Computed values

We ran optB88-vdW on Cs2SrZn2Se4 (C2/m) and found that its hole mass (harmonic mean over directions) is 0.884 m_e. We ran r²SCAN on Ag₂VAsO₆ (P1̄) and found that its calculated band gap is 1.7 eV. When kesterite Cu₂ZnSnS₄ (+1.2% equibiaxial strain in (001)) is calculated with GGA-PBEsol, the energy relative to the unstrained cell is 1.474 meV/atom and the mean in-plane stress, positive in tension is 1.005 GPa. When CdHe₂TiF₆ (Fm3̄m) is calculated with r2SCAN+D3(BJ), the energy of formation is -2.6 eV per atom. We ran mBEEF on P2Te5 (C2/m) and found that its calculated band gap is 0.0 eV. We ran optB86b-vdW on V5RuSi2 (P-4m2) and found that its energy of formation is -0.6 eV per atom. When HfZrNiS₄ (Cm) (-1% equibiaxial strain in (001)) is calculated with HISS, the calculated band gap is 1.1 eV. When sinoite (Si₂N₂O) is calculated with LDA (remark: doubtful: it includes the strain energy of another functional's geometry), the energy of formation is -1.9 eV per atom. In experiments on it, the formation enthalpy is -887.5 kJ/mol (sinoite, 298.15 K). We ran GGA-PBEsol on IrPd (P6̄m2) and found that its density is 17.36 g/cm³, its mean distance to the nearest neighbour is 2.718 Å, its lattice constant a is 2.718 Å, its lattice constant c is 4.465 Å and its mean distance from the Ir site to its 12 nearest neighbours is 2.723 Å. When HfTaNiSi₃ (Amm2) is calculated with MACE-MPA-0 (machine-learned potential) (remark: without LO-TO splitting), the top optical phonon is 338 cm⁻¹. We ran PET-MAD-S 1.6 (machine-learned potential) on GaN (R3m) and found that its volume is 11 Å³ per atom. As measured, GaN (P63mc) has a volume of 11.52 Å³/atom (diffraction). When body-centered tetragonal In is calculated with GGA-PBEsol, the density of states within about 0.2 eV of the Fermi level is 0.420 states/eV per atom, the mean Fermi velocity is 15.85 10⁵ m/s, the Drude plasma energy (mean over directions) is 10.57 eV, the Drude plasma energy (in the basal plane) is 10.54 eV, the Drude plasma energy (along c) is 10.61 eV and the resistivity times mean free path, ρλ (mean over directions) is 7.192 10⁻¹⁶ Ω m². Experimentally, it has a plasma energy of 10.9 eV (unrestricted Drude plus two-Lorentz fit).